Simulation summary

Formula  Space group  Case  experiment  Functional  Computed bandgap energy [eV]
monoclinic GeSi3O8  P2/m  +3% isotropic strain within the (001) plane  -  HSE06@PBE  5.32
matlockite-type BaFI  -  -  -  r2SCAN meta-GGA  4.51
trigonal Sn2GePb  P3m1  uniaxial [0001] strain of -3%  -  rev-vdW-DF2  0.00
W2SSe3  P3m1  +1.5% biaxial strain in the (0001) plane  -  HSE06@PBE  1.21
GaAlN2  P3m1  -2.4% biaxial strain in the (10-10) plane  -  GW (G0W0 from PBE)  4.11
cubic Fe3PdN  Pm-3m  -  -  HSE03  0.00
tetragonal HfTi2Si2  I4/mmm  +2.4% isotropic strain within the (110) plane  -  DFT (PBE)  0.00
trigonal CdZn2Te3  P3m1  uniaxial [1-100] strain of +1%  -  HSE06@PBE  1.44
orthorhombic AuPb2Sn2  Ccc2  +1% isotropic strain within the (001) plane  -  DFT (PBEsol)  0.00
hexagonal Ga2AlN3  P63mc  -  Ga2AlN3 (alloy, P63mc): band gap 4.09 eV (film, photoluminescence peak)  GW (G0W0 from PBEsol)  3.88
trigonal SnSi4C5  P3m1  -  -  HSE06@PBE  1.80
rutile stannic oxide  -  (001) biaxial strain, ε∥ = +2%, ε⊥ = 0  unstrained SnO2 (rutile, P42/mnm): band gap 3.5 eV  PBE0@PBE  3.15
HfSn2S5Se  -  nanosheet, biaxially strained in plane by -1.5%  -  optB88-vdW  0.76
SnSSe  -  sheet  -  HSE06@PBE  1.63
orthorhombic Ca3Y3Sn2  Pmmm  fixed Ca3La3Sn2 cell  -  revPBE  0.00
Ru2Ni2GeSi3  Pm  -  -  DFT (PBE)  0.00
orthorhombic SiGe  Ama2  -  Si0.5Ge0.5 (alloy, amorphous): optical gap 1.43 eV (film, hydrogenated a-Si,Ge:H, about 50 at.% Ge, magnetron sputtered, Tauc plot)  DFT (PBE)  0.43
tetragonal Fe2B (diiron boride)  I4/mcm  non-spin-polarized  Fe2B (I4/mcm): band gap 0 eV (a metal, no gap)  DFT-LDA  0.00
InTl2GaSe4  P2/m  +1.5% biaxial strain in the (001) plane  -  DFT-LDA  0.00
quartz-type germania  -  -  band gap 6.6 eV (hexagonal, quartz type)  HSEsol  5.26
trigonal InGaAlP3  P3m1  (0001) biaxial strain, ε∥ = +3%, ε⊥ = 0  -  DFT (PBE)  0.85
hexagonal W3NbS8  P-6m2  -1.5% isotropic strain within the (0001) plane  -  DFT (PBE)  0.00
hexagonal YFe2  P63/mmc  +0.75% isotropic strain within the (0001) plane  -  DFT (PBE)  0.00
Ba2FeNbO6  P4/mmm  P4/mmm order with 67% unlike pairs  -  HSE06 hybrid DFT  1.89